Calculated properties

ordered Cd0.5Zn0.5S (space group P3m1, #156), -4.5% biaxial strain in the (0001) plane | PET-OMat-S (machine-learned potential) | cell volume per atom 21.7 Å3/atom
Mg6SSe5 (space group P3m1, #156) | PBE | cell volume per atom 26.2 Å3/atom
lithium tantalum niobium oxide (Li2TaNbO6) (space group R3, #146), R3 order with 12% unlike pairs | MACE-MPA-0+D3(BJ) (machine-learned potential) | cell volume per atom 12.3 Å3/atom
sodium silver oxide (NaAgO) (space group I4/mmm, #139), started as I4/mmm | PBEsol | cell volume per atom 16.9 Å3/atom [observed: volume 17.43 Å³/atom (diffraction)]
hcp Ir (space group P63/mmc) | GFN1-xTB (tight binding) | cell volume per atom 15.4 Å3/atom [observed: Ir (Fm-3m): volume 14.15 Å³/atom (diffraction)]
tantalum niobium oxide (TaNbO5) (space group Pmc2_1, #26) | PET-OMAD-S (machine-learned potential) | cell volume per atom 17.5 Å3/atom
strontium zinc sulfide (Sr2ZnS3) (space group Pnma, #62), +1.2% biaxial strain in the (001) plane | PET-OMAD-S (machine-learned potential) | cell volume per atom 23.1 Å3/atom
ruthenium cobalt nickel silicide (Ru2CoNiSi8) (space group Cm, #8), -2% uniaxial strain along [001] | PET-OMat-S (machine-learned potential) | cell volume per atom 13.8 Å3/atom
Hg6STe5 (space group Cm, #8) | PBE | cell volume per atom 35.2 Å3/atom
intermetallic RuCuAl (space group F-43m, #216) | PBE | cell volume per atom 15.2 Å3/atom
Si9C (space group Imm2, #44) | SevenNet-l3i5 (machine-learned potential) | cell volume per atom 18.3 Å3/atom
Sn2AlTaO6 (space group P4/mmm) | PBE | cell volume per atom 12.4 Å3/atom
ordered CoGe0.5Si0.5 (space group P2_1, #4) | PBE | cell volume per atom 11.7 Å3/atom
intermetallic LaZn5 (space group P6/mmm, #191), -1.6% biaxial strain in the (0001) plane | SevenNet-0 (machine-learned potential) | cell volume per atom 18.3 Å3/atom [observed: unstrained LaZn5 (P6/mmm): volume 18.36 Å³/atom (296 K, diffraction)]
epsilon-bismuth sesquioxide, -1% biaxial strain in the (100) plane | CHGNet 0.3.0 (machine-learned potential) (remark: doubtful: it relaxed to a cell whose proportions differ from the given one's by over 8%) | cell volume per atom 17.1 Å3/atom [observed: unstrained Bi2O3 (Pccn): volume 17.62 Å³/atom (293 K, diffraction)]
Al2SeS (space group P-6m2), at 4 GPa | SevenNet-l3i5+D3(BJ) (machine-learned potential) | cell volume per atom 20.9 Å3/atom
potassium bismuth nickel oxide (K2Bi2Ni2O7) (space group P-3m1, #164) | PBE+U | cell volume per atom 19.3 Å3/atom
hexagonal niobium diboride, +0.5% uniaxial strain along [1-100] | SCAN | cell volume per atom 9.3 Å3/atom
LiNO3 (space group R-3c) | CHGNet 0.3.0 (machine-learned potential) | cell volume per atom 10.2 Å3/atom
In3AlN4 (space group R3m) | PBEsol | cell volume per atom 14.2 Å3/atom
TaSbO5 (space group P2/m, #10), +0.8% biaxial strain in the (001) plane | MACE-MPA-0 (machine-learned potential) | cell volume per atom 14.4 Å3/atom
intermetallic RuCo (space group P3m1, #156), +2% biaxial strain in the (0001) plane | MACE-MPA-0 (machine-learned potential) | cell volume per atom 12.9 Å3/atom
tantalum lead sulfide (Ta3PbS6) (space group P6_3/mcm, #193) | MACE-MPA-0 (machine-learned potential) | cell volume per atom 22.5 Å3/atom
HfMoCN (space group P3m1, #156), +1.5% biaxial strain in the (0001) plane | PET-OMat-S (machine-learned potential) | cell volume per atom 11.2 Å3/atom